Simulation summary

Calculations on Hf2FeCoNi2GaAl (Pmm2, orthorhombic) with DFT-r2SCAN yield a density ρ of 10.37 g cm⁻³, an average nearest-neighbor distance ⟨d_NN⟩ of 2.603 Å, a unit-cell edge length a of 4.263 Å, a cell length b of 4.268 Å, a unit-cell edge length c of 6.038 Å and a mean distance d_avg of the 8 nearest atoms from the Hf site of 2.613 Å.
Calculations on Rb2MnFeC6N6 (Fm-3m, cubic) (+0.5% [111] uniaxial strain) with DFT-PBEsol yield a unit-cell edge length a of 9.893 Å, a density ρ of 3.004 g cm⁻³, an average nearest-neighbor distance ⟨d_NN⟩ of 1.561 Å, a minimum first-shell distance around Mn of 1.906 Å, a longest Mn bond length in the first coordination shell of 1.906 Å and an avg. transverse strain ε_T of -0.239 %.
With DFT-PBEsol, we obtain for Ta2Co9Ni (P4/mmm) a mean atomic volume of 11 Å³/atom.
With MACE-MPA-0 (machine-learned potential), we obtain for Pd6AuCu intermetallic (P4/mmm, tetragonal) (+2.4% [001] uniaxial strain) a mean atomic volume of 15 Å³/atom.
Calculations on NiCdC6N6 (Fm-3m, cubic) with DFT-r2SCAN yield a mean atomic volume of 22 Å³/atom.
With MACE-MPA-0 (machine-learned potential), we obtain for Li9Mg2CdO3 (P-3m1) (remark: without LO-TO splitting) a highest optical phonon frequency at Γ of 459 cm^-1.
Calculations on HgTa2O6 (P42/mnm) with DFT-HSE06 yield a heat of formation of -2.3 eV atom⁻¹.
Calculations on Na2CaMnP2O8 (P-3m1, trigonal) with DFT-HSE06 yield a calculated band gap of 5.2 eV.
With r2SCANh, we obtain for ordered Mg0.5Hg0.5S (Cm, monoclinic) (-1% (001) biaxial strain) a calculated band gap of 2.1 eV.
With DFT-r2SCAN, we obtain for rubidium silver iodide (RbAg3I6) (Cmmm, orthorhombic) (under 3 GPa pressure) a mean atomic volume of 34 Å³/atom.
With MACE-MPA-0 (machine-learned potential), we obtain for ordered Mg0.5Hg0.5SnO3 (R3, rhombohedral) a c44 of 28.12 GPa, a Poisson's ratio ν_H in the Hill approximation of 0.342, a longitudinal wave velocity of the polycrystalline aggregate of 5.111 km/s, a polycrystalline transverse sound velocity of 2.505 km/s and a θ_D from the mean sound velocity of 359.0 K.
With DFT-HSE06, we obtain for ordered In0.4Ga0.6P0.8As0.2 (Cm, monoclinic) (under 2 GPa pressure) a longest Ga bond length in the first coordination shell of 2.429 Å and a volume change of -2.476 %.
With DFT-r2SCAN, we obtain for Hg3Zn3Se4Te2 (P3m1, trigonal) (+3% (0001) biaxial strain) a unit-cell edge length a of 4.410 Å, a unit-cell edge length c of 20.69 Å, a density ρ of 6.526 g cm⁻³, an average nearest-neighbor distance ⟨d_NN⟩ of 2.592 Å, a minimum first-shell distance around Te of 2.646 Å and a longest Te bond length in the first coordination shell of 2.799 Å.
With PET-OMat-S (machine-learned potential), we obtain for calcium ferrite-type CaAl2O4 (-3% (001) biaxial strain) a strain energy of 21.62 meV per atom and a mean in-plane stress σ_∥ (positive = tensile) of -12.47 GPa.
Calculations on lanthanum tin lead oxide (La4SnPbO10) (P2/m, monoclinic) with r2SCAN+rVV10 yield a directional harmonic mean hole mass ⟨1/m_h*⟩⁻¹ of 1.836 m_0.
Calculations on UNi2B2C (I4/mmm, tetragonal) with N12 yield a mean atomic volume of 10 Å³/atom.
Calculations on V7Ru (I4/mmm) with DFT-PBEsol (remark: without LO-TO splitting) yield a highest optical phonon frequency at Γ of 307 cm^-1.
With DFT-PBEsol, we obtain for Ga3Y4BN8 (P3m1) a mean atomic volume of 14 Å³/atom.
Calculations on ZnPo (P63mc, hexagonal) with DFT (LDA) yield a mean atomic volume of 31 Å³/atom. In the lab, ZnPo (F-43m) shows a volume of 31.39 Å³/atom (diffraction).
Calculations on Mg2PbO4 (C2/m) with DFT-r2SCAN yield a mean distance d_avg of the 6 nearest atoms from the Pb site of 2.198 Å.
With DFT-PBEsol, we obtain for Co7Ni2 (P-31m) a min. optical phonon freq. at Γ (imag. as negative) of 133.2 cm^-1.
Calculations on lanthanum silver fluoride (LaAgF4) (P4/mmm, tetragonal) with DFT-HSE06 (remark: doubtful) yield a directional harmonic mean hole mass ⟨1/m_h*⟩⁻¹ of 7.979 m_0.
Calculations on aluminum selenide (Al2Se3) (I41md, tetragonal) with DFT-r2SCAN yield a mean atomic volume of 28 Å³/atom. Measurements on Al2Se3 (Cc) find a volume of 24.63 Å³/atom (diffraction).
Calculations on Hf2FeIr3 intermetallic (Cmmm, orthorhombic) with PET-OMat-S (machine-learned potential) yield a B_0 of 186 GPa.